Computed values

| Crystal | Space group | Case | Theory | Remark | Result | measured |
|---|---|---|---|---|---|---|
| wurtzite zinc sulphide | P63mc | (10-10) biaxial strain, ε = +2% | DD-RSH-CAM | - | theoretical band gap 3.74 eV | unstrained ZnS (2H, P63mc): band gap = 3.91 eV (2 K, gap at Gamma) |
| CsK2O8P2Sc | P-3m1 | - | SevenNet-l3i5 (machine-learned potential) | - | ΔHf -2.56 eV per atom | - |
| Ti2AlC MAX phase | P63/mmc | - | r2SCAN meta-GGA | - | phonon contribution to the basal-plane electrical resistivity at room temperature 8.384 uOhm cm; c-axis electron-phonon resistivity at room temperature 32.89 uOhm cm; electron-phonon coupling constant λ 0.161; electron mean free path λ (300 K) 15.67 nm | resistivity = 39 μΩ cm (300 K), resistivity = 36 μΩ cm (211 MAX phase, 300 K) |
| AgBaFSe | P4/nmm | [100] axis strained uniaxially by +1% | r2SCAN meta-GGA | - | strain energy 0.487 meV atom⁻¹; σ (uniaxial, tension positive) 0.694 GPa | - |
| F6ScY | Fm-3m | - | r2SCAN meta-GGA | doubtful | hole effective mass mh* harmonically averaged over directions 3.996 m0 | - |
| α-carbon monoxide | - | 0.5 GPa | vdW-DF3-opt2 | without LO-TO splitting | highest phonon wavenumber at q = 0 (without LO–TO splitting) 2117 cm⁻¹ | CO (P213) at ambient pressure: highest zone-centre phonon = 2139 cm⁻¹ (Raman scattering) |
| NaBi2 | Fd-3m | - | MACE-MPA-0 (machine-learned potential) | without LO-TO splitting | highest phonon wavenumber at q = 0 (without LO–TO splitting) 81 cm⁻¹ | - |
| ordered LiGaSe0.5S1.5 | C2 | - | HSE06 hybrid DFT | - | theoretical density 3.274 g/cm³; mean distance to the closest neighbouring atom 2.337 Å; lattice parameter a 11.83 Å; unit-cell parameter b 5.615 Å; unit-cell parameter c 5.682 Å; interaxial angle β in the conventional cell 118.0 degrees | - |
| CaCu2O3 | Pmmn | - | HISS | - | density of states N(E) averaged over approximately EF ± 0.4 eV 0.190 states/eV per atom | - |
| stannite CCdTS | - | 3 GPa | DFT (PBEsol) | - | lowest optical-branch frequency at the BZ center (negative for an imaginary mode) 53.02 cm⁻¹ | - |
| ordered Cd0.25Zn0.5Hg0.25Se0.25Te0.75 | Cm | (001) biaxial strain, ε = +2% | Stillinger-Weber (force field) | - | lowest optical-branch frequency at the BZ center (negative for an imaginary mode) 67.67 cm⁻¹ | - |
| mercury(I) fluoride | I4/mmm | - | AFQMC | - | cohesive energy 2.003 eV per atom | - |
| As2CoLaNi | I-4m2 | [001] axis strained uniaxially by -3% | DFT (PBEsol) | - | atomic volume 16.5 Å³/atom | - |
| O5SeY2 | Aem2 | fixed Bi2SeO5 cell | r2SCAN+D3(BJ) | - | lowest optical-branch frequency at the BZ center (negative for an imaginary mode) -87.32 cm⁻¹ | - |
| wurtzite indium(III) nitride | - | [11-20] axis strained uniaxially by -2.4% | r2SCAN meta-GGA | - | mean transverse normal strain 0.758 % | - |
| Cl6GeSbTl | P312 | - | revTPSS | - | atomic volume 31.8 Å³/atom | - |